First-principles data

According to r²SCAN, a (100)-oriented surface of Au₄Zr (space group Pnma) has a work function of 4.66 eV. According to optB86b-vdW, Rb2Pt2Ge (space group R-3m) has a density of 5.96 g/cm³, an energy above competing phases of 56 meV/atom and a states at Fermi level of 0.48 per eV per atom. At the PBEsol level, HfYN₂ (space group R-3m) shows a shear modulus of 165 GPa and a Young's modulus of 398 GPa. According to r2SCAN+rVV10, a (21-30)-oriented surface of hcp zirconium has a work function of 3.38 eV. In experiments on Zr (P63/mmc), the work function is 4.12 eV (thermionic emission). According to the study of a defect (r2SCAN+rVV10, against HSE06's band edges, with one trapped carrier's self-interaction removed), Hg incorporated on the As sublattice (HgAs) in anorpiment (diarsenic trisulfide) has a defect's formation energy in mid-gap, under the growth that favours it of 0.91 eV. At the PBEsol level, magnesium silicide (Mg₂Si) (space group Fm-3m) shows a formation energy of -0.16 eV per atom. Experiment gives it a formation enthalpy of -67 kJ/mol. At the HSE06+D3 level, Ge₄Se₉ (space group Pca2₁) shows a theoretical least direct gap of 2.22 eV, a theoretical band gap with spin-orbit coupling of 2.18 eV, a density of 4.67 g/cm³ and an energy above competing phases of 14 meV/atom. According to r2SCAN+rVV10, Zn₂Mg₄Ca (space group Cmmm) has an elongation of the equilibrium shape of 1.03, a flatness of the equilibrium shape of 1.02, a mean surface energy of the equilibrium shape of 0.853 J/m², a formation energy of a 5 nm particle of 0.036 eV per atom and a sphericity of the equilibrium shape of 0.93. According to RPBE, a (100)-oriented surface of CdMgGe₂As₄ (space group I-4) (remark: relaxed again to a volume 8% larger than its try's) has an adsorption energy of CO by RPBE of -0.22 eV. At the r²SCAN level, CaIrGe2 (space group Immm) shows a bulk modulus of 105 GPa. At the HSE06 level, PbAgSbTe₃ (space group P3m1) shows a theoretical band gap of 0.47 eV. According to r2SCAN+rVV10, thallium bismuth telluride (TlBiTe₂) (space group R-3m) has a density of 7.97 g/cm³, an energy above competing phases of -37 meV/atom and a cohesive energy of 2.80 eV/atom. When it is measured, the density is 8.06 g/cm³. According to r²SCAN, Hf₁₆Mo₁₆C₃₂N (space group R3m) (spin-restricted) has a density of 10.73 g/cm³, a cohesive energy of 7.24 eV/atom and a states at Fermi level of 0.099 per eV per atom. According to r2SCAN+rVV10, La2MoO6 (space group I41/acd) has a formation energy of -3.22 eV per atom. According to HSE06, alpha-CaAlF5 (space group C2/c) has a theoretical least direct gap of 9.65 eV. At the r²SCAN level, CdBeSi₂As₄ (space group I-4) shows a formation energy of -0.21 eV per atom. At the r²SCAN level, the (130) surface of SrMg5Ge2 (space group Immm) shows a surface energy of 0.76 J/m². According to r²SCAN, a (0001)-oriented surface of Sn₃Ca₂O₈ (space group R-3m) has an ionization energy of 4.37 eV. At the r²SCAN level, Rh₆HoGeSi₃ (space group P-6m2) shows a formation energy of -0.96 eV per atom. According to r²SCAN, a (001)-oriented surface of inverse spinel magnesium orthotitanate (space group Imma) has a surface energy of 1.11 J/m². At the r2SCAN+rVV10 level, Sc₂BiO₂ (space group I4/mmm) shows a density of 6.50 g/cm³, an energy above competing phases of 14 meV/atom, a cohesive energy of 6.16 eV/atom and a states at Fermi level of 0.11 per eV per atom. At the r²SCAN level, a (211)-oriented surface of calcium tetraboride (CaB₄) (space group P4/mbm) shows a work function of 4.01 eV. At the HSE06 level, BeCa₂N₂ (space group I4/mmm) shows a theoretical band gap of 2.02 eV. According to r²SCAN, Zr₃MgN (space group Pm-3m) has a volume of 18.4 Å³ per atom.